formula, space group, system, method, remark, result, expt.
hexagonal VSiC2, "P63mc, hexagonal", -0.75% uniaxial strain along [1-100], DFT (PBEsol), -, density of states N(E) averaged over approximately E_F ± 0.2 eV 0.496 states/eV per atom; strain energy 0.644 meV/atom; tension-positive uniaxial stress -2.516 GPa, -
trigonal PbCdTe2, "P3m1, trigonal", -, hybrid DFT (HSE06), -, computed energy band gap 1.4 eV, -
orthorhombic HgGa2S4, "Ama2, orthorhombic", -, PET-MAD-S 1.6+D3(BJ) (machine-learned potential), -, V/N 22 Å^3/atom, HgGa2S4 (I-4): volume = 22.21 Å³/atom (diffraction)
orthorhombic TiVGe2Si2, "F222, orthorhombic", on the lattice of TiTaGe2Si2, DFT (PBE), -, density of states N(E) averaged over approximately E_F ± 0.2 eV 0.399 states/eV per atom, -
cubic Ag3Pt, "Pm-3m, cubic", on the lattice of Ag3In, revPBE, -, average v_F 8.519 10⁵ m/s, -
Al3P2As, Imm2, +2% uniaxial strain along [001], DFT (PBEsol), -, strain energy 2.103 meV/atom; tension-positive uniaxial stress 1.647 GPa, -
cubic Sr2HfGeO6, "Fm-3m, cubic", -, DFT (PBEsol), doubtful, direction-averaged hole mass m_h (harmonic mean) 1.121 m₀, -
wurtzite GaAs, "P63mc, hexagonal", -, DFT (PBE), -, V/N 24 Å^3/atom, GaAs (F-43m): volume = 22.59 Å³/atom (diffraction)
trigonal ordered GaTe0.75Se0.25, "P3m1, trigonal", +2% uniaxial strain along [0001], PBE+D3(BJ), doubtful, average electron effective mass 0.27 m₀, -
monoclinic ordered Ge0.5Si0.5O2, "P21, monoclinic", -, PBE+D3, -, average electron effective mass 0.62 m₀, -
Hf4ZrSe10, P-3m1, -, MACE-MPA-0+D3(BJ) (machine-learned potential), -, bulk elastic modulus 31 GPa, -
SnGe, Pmma, -, PW91, -, V/N 30 Å^3/atom, -
orthorhombic ordered W0.5Mo0.5, "Cmmm, orthorhombic", +2% biaxial strain in the (100) plane, EAM (force field), -, strain energy 20.79 meV/atom; mean biaxial stress (tension positive) 10.25 GPa, -
CoAg, P-3m1, on the lattice of CoCu, DFT (PBE), -, avg. NN distance r_NN 2.400 Å; Ag-site bond length averaged over the 12 nearest neighbours 2.588 Å, -
α-BiFeO3, -, +1.5% biaxial strain in the (0001) plane, DFT (r2SCAN), -, average electron effective mass 4.01 m₀, -
rhombohedral ordered RuSn0.25Si0.75, "R3, rhombohedral", -, DFT (r2SCAN), -, V/N 14 Å^3/atom, -
PdAuAg2, Pmm2, -3% biaxial strain in the (001) plane, DFT (PBEsol), -, lattice constant a 2.747 Å; unit cell dimension b 4.541 Å; c-axis length 5.031 Å; ρ 13.73 g/cm³; avg. NN distance r_NN 2.747 Å; minimum first-shell distance around Au 2.747 Å, -
orthorhombic Si2SnGeO8, "Cmm2, orthorhombic", -, DFT (PBEsol), without LO-TO splitting, highest Γ-point phonon frequency 865 cm-1, -
tetragonal InSe, "I4/mcm, tetragonal", on the lattice of InTe, PET-OMAD-S (machine-learned potential), without LO-TO splitting, highest Γ-point phonon frequency 213 cm-1, "unstrained InSe (gamma (layered), R3m): highest zone-centre phonon = 227 cm⁻¹ (Raman)"
trigonal LuAgZnP2, "P3m1, trigonal", -, PET-MAD-S 1.6 (machine-learned potential), -, c44 6.60 GPa; Poisson's ratio ν_H in the Hill approximation 0.398; longitudinal wave velocity of the polycrystalline aggregate 4.004 km/s; transverse sound velocity v_t of the polycrystalline aggregate 1.645 km/s; Debye temperature derived from elastic moduli 209.1 K, -
Nb3Co3Ge2Si, P-62m, -2% biaxial strain in the (10-10) plane, DFT (PBE), -, density of states N(E) averaged over approximately E_F ± 0.2 eV 0.724 states/eV per atom; spin polarization near E_F 1.22 %; highest spin magnetic moment among all atomic sites 0.498 μ_B, -
stannite-type Cu2MnSnS4, -, -, DFT (PBE), -, density of states N(E) averaged over approximately E_F ± 0.2 eV 0.146 states/eV per atom; spin polarization near E_F 20.78 %; highest spin magnetic moment among all atomic sites 3.917 μ_B, "ordered moment = 4.28 μB (for Mn, at 2 K, by neutron diffraction, on a single crystal)"
zinc blende MnN, -, -2% biaxial strain in the (110) plane, DFT (r2SCAN), -, strain energy 6.239 meV/atom; mean biaxial stress (tension positive) -5.271 GPa, -
YLuSe2F2, R-3m, +1.6% biaxial strain in the (0001) plane, DFT (PBE), -, static k value 19, -
orthorhombic ordered W0.25Mo0.75Te2, "Pmm2, orthorhombic", +0.8% biaxial strain in the (010) plane, rev-vdW-DF2, -, lattice constant a 3.563 Å; unit cell dimension b 14.01 Å; c-axis length 6.173 Å; ρ 8.041 g/cm³; avg. NN distance r_NN 2.737 Å; minimum first-shell distance around Te 2.737 Å, -
tetragonal MgGeO2, "P4mm, tetragonal", at 6 GPa, rev-vdW-DF2, -, lattice constant a 3.758 Å; c-axis length 10.46 Å; ρ 4.348 g/cm³; avg. NN distance r_NN 2.010 Å; minimum first-shell distance around O 1.918 Å; longest O bond length in the first coordination shell 2.140 Å, -
AlGaNAs, Pm, -, PET-OMAD-S (machine-learned potential), -, relative energy taking the Cm atomic ordering with 67% unlike-species pairs as zero -27.32 meV/atom, -
monoclinic MgZn6O7, "C2/m, monoclinic", -, MACE-MPA-0 (machine-learned potential), -, V/N 10 Å^3/atom, -
rhombohedral GaInO3, "R3c, rhombohedral", "+3% biaxial strain in the (0001) plane, other dimensions held", HSE06@PBE, -, computed minimum direct band gap 2.491 eV, "unstrained GaInO3 (β-Ga2O3 type, C2/m): band gap = 3.3 eV (approximate)"
monoclinic RuCo3Ge2Si2, "Cm, monoclinic", -1% biaxial strain in the (001) plane, DFT (PBEsol), -, density of states N(E) averaged over approximately E_F ± 0.2 eV 0.569 states/eV per atom; strain energy 2.537 meV/atom; mean biaxial stress (tension positive) -3.338 GPa, -
rhombohedral InAlO3, "R3c, rhombohedral", +1.5% biaxial strain in the (0001) plane, HSE06@PBE, -, computed energy band gap 3.9 eV, -
orthorhombic ordered Zr0.5Ti0.5O2, "Cmmm, orthorhombic", -, PET-MAD-S 1.6 (machine-learned potential), -, V/N 12 Å^3/atom, -